At the DFT-r2SCAN level, Cs₂Al₄SiP₆ (space group P4̄m2) shows a V/N of 24 Å3/atom.

At the DFT-r2SCAN level, Hf₄Os₇Ge₆ (space group Im3̄m) shows a V/N of 16 Å3/atom.

According to r2SCAN+rVV10, PbLa₃Sb₄Se₄S₈ (space group P1) has a V/N of 26 Å3/atom.

At the DFT-r2SCAN level, Ba2GeSiN4 (space group Cmc21) shows a V/N of 20 Å3/atom.

At the DFT-r2SCAN level, BiNiF₆ (space group P1̄) shows a V/N of 14 Å3/atom.

At the r2SCAN+rVV10 level, Hf₄PdCu (space group P4/mmm) shows a V/N of 19 Å3/atom.

At the DFT-r2SCAN level, CsCu5AuP2 (space group P4/mmm) shows a V/N of 19 Å3/atom.

According to r2SCAN+rVV10, vanadium pentoxide (space group P4/n) has a V/N of 12 Å3/atom. Experimentally, V2O5 (Pmmn) has a volume of 12.91 Å³/atom (diffraction).